Calculations on the (010) surface of TiWSi4 (space group Amm2) (6.7 Å film) with DFT (PBEsol) yield an electron work function of 4.69 eV.
Calculations on Li2ScAg2(110) surface (space group C2/m) (slab thickness = 10.4 Å) with DFT (PBEsol) yield an electron work function of 2.77 eV.
Calculations on a (100) slab of manganese phosphide (MnP) (space group Pnma) (slab thickness = 7.8 Å) with r2SCAN meta-GGA (remark: doubtful) yield an electron work function of 4.97 eV.
With DFT (PBEsol), we obtain for a neutral C-on-Cl antisite defect (site 1 of 2) in a sheet of Sc4COCl4 (simulation box of 20 atoms) (remark: doubtful) an electron work function of 4.78 eV.
With RPBE, we obtain for a (001)-oriented slab of In2Sn (film thickness ca. 7 Å, Miller indices {110} in the underlying tetragonal lattice, Cd substitution at the outermost In positions) an electron work function of 3.87 eV.
With r2SCAN meta-GGA, we obtain for a (111) film of Be2B (about 11 Å thick) an electron work function of 4.50 eV.
Calculations on the (010) surface of CrSb2 (space group Pnnm) (10.3 Å film) with DFT (PBEsol) (remark: not the ground state) yield an electron work function of 4.60 eV.
With DFT (PBE), we obtain for PtCu2(010) surface (space group Immm) (slab thickness = 9.2 Å) an electron work function of 4.99 eV.
Calculations on a two-dimensional structure of lanthanum tritelluride (LaTe3) (space group Cmcm) (2-layer stack) with PBE+D3(BJ) yield an electron work function of 4.96 eV. In the lab, LaTe3 (Cmcm) shows a work function of 4.7 eV (film, 20 nm, (010) face, Kelvin probe force microscopy immediately after exfoliation).
With DFT (PBE), we obtain for L12 Ag3In(111) surface (slab thickness = 9.6 Å) an electron work function of 4.27 eV.
Calculations on Heusler Ni2MnSn(110) surface (space group Fm-3m) (slab thickness = 6.4 Å) with DFT (PBE) yield an electron work function of 4.48 eV.
Calculations on ordered NiGe0.5Si0.5(110) surface (space group Pmm2) (slab thickness = 6.9 Å) with vdW-DF-cx yield an electron work function of 4.66 eV.
Calculations on a (111)-oriented slab of silver (Ag) (~12 Å thick, outermost Ag replaced by Cu) with r2SCAN meta-GGA (remark: doubtful) yield an electron work function of 4.44 eV.
Calculations on fcc palladium(001) surface (slab thickness = 9.7 Å) with LDA+SOC yield an electron work function of 5.47 eV. Experiment gives Pd (fcc, Fm-3m) a work function of 5.12 eV.
With rSCAN, we obtain for the (0001) surface of hcp Sc (space group P63/mmc) (5.1 Å film) an electron work function of 3.70 eV. Experiment gives Sc (hcp, P63/mmc) a work function of 3.5 eV.
Calculations on YTlGe(010) surface (space group Cmcm) (slab thickness = 20.7 Å) with DFT (PBEsol) yield an electron work function of 3.51 eV.
Calculations on α-iron(111) surface (slab thickness = 7.2 Å) with DFT-LDA yield an electron work function of 4.46 eV. Experimentally, the (111) surface of Fe (Im-3m) has a work function of 4.81 eV (bcc, single crystal, (111) face, photoemission).
Calculations on the (101) surface of CaCo2As2 (space group I4/mmm) (11.0 Å film) with DFT (PBEsol) yield an electron work function of 4.60 eV.
With DFT-LDA, we obtain for a (100) slab of löllingite (iron diarsenide) (slab thickness = 13.1 Å) an electron work function of 4.97 eV.
Calculations on ordered W0.5Mo0.5(100) surface (space group Cmmm) (slab thickness = 6.3 Å) with DFT (PBEsol) yield an electron work function of 4.10 eV.
With DFT (PBEsol), we obtain for FeCoB2(010) surface (space group Pmc2_1) (slab thickness = 7.8 Å) an electron work function of 4.76 eV.
With DFT (PBEsol), we obtain for a (001) film of TiMo (about 10 Å thick ({211} on the underlying cubic axes), with Al for the outermost Ti) an electron work function of 4.47 eV.
With r²SCAN+rVV10, we obtain for a two-dimensional structure of HfSnS2Se2 (space group Pm) (2-layer stack) (remark: doubtful) an electron work function of 6.12 eV.
With DFT-LDA, we obtain for a (11-20) slab of cadmium germanium phosphide (CdGeP2) (space group R3m) (slab thickness = 6.0 Å) an electron work function of 5.32 eV.